Simulation summary

Compound, Space group, System, Method, Remark, Result, measured
(11-20) O6SnSrTe surface, #149, 5.3 Å thick film, HSE, -, computed smallest direct gap 3.725 eV, -
(100) BrK3O surface, #127, 18.2 Å thick film, LDA, -, computed smallest direct gap 0.729 eV, -
(100) AlGaIn3Sb5 surface, #44, 6.8 Å thick film, LDA, doubtful: the gap is so narrow that the bands may be crossed or inverted, computed smallest direct gap 0.352 eV, -
(100) Cu2SSe2Si surface, #36, 11.4 Å thick film, GW (G0W0@r2SCAN), -, computed smallest direct gap 2.528 eV, -
ClSbSe, #166, "2D sheet, 1L", HSE12+SOC, -, computed smallest direct gap 2.420 eV; hole mass (harmonic mean over directions) 0.873 m_e, -
(010) GaInSe3 surface, #9, 17.9 Å thick film, HISS, -, computed smallest direct gap 2.331 eV, -
B2C2Sr, -, "(100) surface slab, film thickness ca. 8 Å, Miller indices {110} referred to the underlying tetragonal lattice", MGGAC, -, computed smallest direct gap 1.921 eV, -
(001) AsScSe surface, #62, 18.1 Å thick film, HSE, -, computed smallest direct gap 1.030 eV, -
Ga2AsSb, Pmn21, -, HISS, -, computed smallest direct gap 0.950 eV, "GaAs0.5Sb0.5 (alloy, F-43m): band gap 0.81 eV"
(10-11) O6Ru2Sr surface, #193, 4.1 Å thick film, HISS, -, computed smallest direct gap 0.750 eV, "bulk O6Ru2Sr (P-31m): band gap 0.4 eV (single crystal, 10 K, Ru L3 RIXS)"
InGa2BAs4, Cm, "(010) surface, 3.9 Å film", HSE03, -, computed smallest direct gap 2.123 eV, -
SrRuPF, P4/nmm, "(100) surface, 4.0 Å film", HISS, -, computed smallest direct gap 0.693 eV, -
cadmium oxide (CdO), #194, "(10-10)-oriented surface, 10.0 Å thick film", GGA-PBEsol, -, computed smallest direct gap 0.545 eV, bulk CdO (Fm-3m): smallest direct gap 2.2 eV
InSe3Y, #160, "2D sheet, 1L", r2SCAN+D3(BJ), -, computed smallest direct gap 0.776 eV, -
(001) Ca2SrTe3 surface, #71, 6.8 Å thick film, r²SCAN, -, computed smallest direct gap 1.169 eV, -
Bi2SSe2, R3m, "sheet, 2 layers", HSE06+D3, -, computed smallest direct gap 1.183 eV, -